Calculated properties

Formula  Space group  Method  Remark  Result  experiment
orthorhombic Ag2FeGeSe4  Pmn2_1  r²SCAN  -  maximum phonon frequency 277 cm-1; highest longitudinal-optic mode frequency at the Brillouin zone centre 275 cm-1; DOS-weighted average phonon frequency ωav 136 cm-1; Debye characteristic temperature from the first moment of the phonon spectrum 260 K; widest gap in the phonon density of states 20 cm-1; vibrational zero-point energy 25.2 meV/atom  -
trigonal CuAsTeO6  P-31c  r²SCAN  may be too low, without LO-TO splitting  maximum phonon frequency 675 cm-1  -
Hg4Te3S  P-4m2  r2SCAN+rVV10  has imaginary modes; may be too low, without LO-TO splitting  maximum phonon frequency 237 cm-1  -
rhombohedral lead(II) titanate  R-3  r2SCAN+rVV10  -  maximum phonon frequency 724 cm-1; highest longitudinal-optic mode frequency at the Brillouin zone centre 724 cm-1; DOS-weighted average phonon frequency ωav 325 cm-1; Debye characteristic temperature from the first moment of the phonon spectrum 623 K; widest gap in the phonon density of states 0 cm-1; vibrational zero-point energy 60.4 meV/atom  PbTiO3 (P4mm): Debye temperature 337 K (polycrystal, calorimetric, specific heat)
RbSnSe2S  P-1  r2SCAN+rVV10  -  maximum phonon frequency 349 cm-1; DOS-weighted average phonon frequency ωav 136 cm-1; Debye characteristic temperature from the first moment of the phonon spectrum 261 K; widest gap in the phonon density of states 48 cm-1; vibrational zero-point energy 25.3 meV/atom; specific heat capacity at constant volume cV (T = 298 K) 0.301 kJ/(kg K)  -
trigonal BaMnPtO6  P312  r²SCAN  -  maximum phonon frequency 673 cm-1; DOS-weighted average phonon frequency ωav 360 cm-1; Debye characteristic temperature from the first moment of the phonon spectrum 690 K; widest gap in the phonon density of states 56 cm-1; vibrational zero-point energy 66.9 meV/atom; specific heat capacity at constant volume cV (T = 298 K) 0.351 kJ/(kg K)  -
NiAl2Cl8  C2/c  r2SCAN+U+rVV10  -  maximum phonon frequency 576 cm-1; highest longitudinal-optic mode frequency at the Brillouin zone centre 576 cm-1; DOS-weighted average phonon frequency ωav 215 cm-1; Debye characteristic temperature from the first moment of the phonon spectrum 413 K; widest gap in the phonon density of states 85 cm-1; vibrational zero-point energy 40.0 meV/atom  -
monoclinic rubidium indium diphosphate  P2_1/c  r²SCAN  -  maximum phonon frequency 1265 cm-1; highest longitudinal-optic mode frequency at the Brillouin zone centre 1265 cm-1; DOS-weighted average phonon frequency ωav 466 cm-1; Debye characteristic temperature from the first moment of the phonon spectrum 893 K; widest gap in the phonon density of states 146 cm-1; vibrational zero-point energy 86.6 meV/atom  -
monoclinic AsSeI  P2_1/c  r2SCAN+rVV10  -  maximum phonon frequency 268 cm-1; highest longitudinal-optic mode frequency at the Brillouin zone centre 268 cm-1; DOS-weighted average phonon frequency ωav 120 cm-1; Debye characteristic temperature from the first moment of the phonon spectrum 231 K; widest gap in the phonon density of states 21 cm-1; vibrational zero-point energy 22.4 meV/atom  -
Cu2MnSnSe2S2  C2  r²SCAN  may be too low, without LO-TO splitting  maximum phonon frequency 327 cm-1  -
rhombohedral Tl2Zr3OF12  R-3m  r²SCAN  -  maximum phonon frequency 679 cm-1; highest longitudinal-optic mode frequency at the Brillouin zone centre 673 cm-1; DOS-weighted average phonon frequency ωav 270 cm-1; Debye characteristic temperature from the first moment of the phonon spectrum 518 K; widest gap in the phonon density of states 62 cm-1; vibrational zero-point energy 50.2 meV/atom  -
rhombohedral Li3Y3HfS8  R-3m  r²SCAN  -  maximum phonon frequency 353 cm-1; highest longitudinal-optic mode frequency at the Brillouin zone centre 353 cm-1; DOS-weighted average phonon frequency ωav 202 cm-1; Debye characteristic temperature from the first moment of the phonon spectrum 387 K; widest gap in the phonon density of states 0 cm-1; vibrational zero-point energy 37.5 meV/atom  -
rhombohedral Rb3K2AuBi2  R-3m  r2SCAN+rVV10  -  maximum phonon frequency 151 cm-1; highest longitudinal-optic mode frequency at the Brillouin zone centre 151 cm-1; DOS-weighted average phonon frequency ωav 71 cm-1; Debye characteristic temperature from the first moment of the phonon spectrum 136 K; widest gap in the phonon density of states 14 cm-1; vibrational zero-point energy 13.2 meV/atom  -
monoclinic Sr2HfSnO6  P2_1/c  r²SCAN  -  maximum phonon frequency 790 cm-1; DOS-weighted average phonon frequency ωav 308 cm-1; Debye characteristic temperature from the first moment of the phonon spectrum 591 K; widest gap in the phonon density of states 94 cm-1; vibrational zero-point energy 57.3 meV/atom; specific heat capacity at constant volume cV (T = 298 K) 0.356 kJ/(kg K)  -
triclinic tetrasodium silicate  P-1  r²SCAN  -  maximum phonon frequency 976 cm-1; highest longitudinal-optic mode frequency at the Brillouin zone centre 976 cm-1; DOS-weighted average phonon frequency ωav 355 cm-1; Debye characteristic temperature from the first moment of the phonon spectrum 680 K; widest gap in the phonon density of states 256 cm-1; vibrational zero-point energy 65.9 meV/atom  -
double perovskite Sr2NdSbO6  -  r²SCAN  -  maximum phonon frequency 718 cm-1; DOS-weighted average phonon frequency ωav 301 cm-1; Debye characteristic temperature from the first moment of the phonon spectrum 577 K; widest gap in the phonon density of states 58 cm-1; vibrational zero-point energy 55.9 meV/atom; specific heat capacity at constant volume cV (T = 298 K) 0.379 kJ/(kg K)  -
euclase (BeAlSiO4(OH))  -  r²SCAN  -  maximum phonon frequency 3735 cm-1; DOS-weighted average phonon frequency ωav 680 cm-1; Debye characteristic temperature from the first moment of the phonon spectrum 1305 K; widest gap in the phonon density of states 2596 cm-1; vibrational zero-point energy 126.5 meV/atom; specific heat capacity at constant volume cV (T = 298 K) 0.859 kJ/(kg K)  -
orthorhombic PrZn2  Imma  r²SCAN  -  maximum phonon frequency 182 cm-1; DOS-weighted average phonon frequency ωav 113 cm-1; Debye characteristic temperature from the first moment of the phonon spectrum 216 K; widest gap in the phonon density of states 0 cm-1; vibrational zero-point energy 20.9 meV/atom; specific heat capacity at constant volume cV (T = 298 K) 0.268 kJ/(kg K)  -
hexagonal La5Sn3Br  P6_3/mcm  r²SCAN  -  maximum phonon frequency 162 cm-1; DOS-weighted average phonon frequency ωav 92 cm-1; Debye characteristic temperature from the first moment of the phonon spectrum 177 K; widest gap in the phonon density of states 0 cm-1; vibrational zero-point energy 17.1 meV/atom; specific heat capacity at constant volume cV (T = 298 K) 0.195 kJ/(kg K)  -
monoclinic AuGaSe2  Cc  r2SCAN+rVV10  -  maximum phonon frequency 281 cm-1; highest longitudinal-optic mode frequency at the Brillouin zone centre 281 cm-1; DOS-weighted average phonon frequency ωav 141 cm-1; Debye characteristic temperature from the first moment of the phonon spectrum 270 K; widest gap in the phonon density of states 33 cm-1; vibrational zero-point energy 26.2 meV/atom  -
RuAl6  Cmcm  r²SCAN  -  maximum phonon frequency 459 cm-1; DOS-weighted average phonon frequency ωav 242 cm-1; Debye characteristic temperature from the first moment of the phonon spectrum 464 K; widest gap in the phonon density of states 0 cm-1; vibrational zero-point energy 45.0 meV/atom; specific heat capacity at constant volume cV (T = 298 K) 0.586 kJ/(kg K)  Debye temperature 458 K (polycrystal, calorimetric, T³ term of the heat capacity below 3 K)
orthorhombic ordered Ba0.75Ca0.25Se  Cmmm  r2SCAN+rVV10  -  maximum phonon frequency 205 cm-1; highest longitudinal-optic mode frequency at the Brillouin zone centre 205 cm-1; DOS-weighted average phonon frequency ωav 108 cm-1; Debye characteristic temperature from the first moment of the phonon spectrum 206 K; widest gap in the phonon density of states 0 cm-1; vibrational zero-point energy 20.0 meV/atom  -
monoclinic caesium superoxide  C2/m  r²SCAN  has imaginary modes; may be too low, without LO-TO splitting  maximum phonon frequency 1211 cm-1  -
rhombohedral In3O3N  R-3m  r²SCAN  -  maximum phonon frequency 708 cm-1; highest longitudinal-optic mode frequency at the Brillouin zone centre 708 cm-1; DOS-weighted average phonon frequency ωav 322 cm-1; Debye characteristic temperature from the first moment of the phonon spectrum 617 K; widest gap in the phonon density of states 77 cm-1; vibrational zero-point energy 59.8 meV/atom  -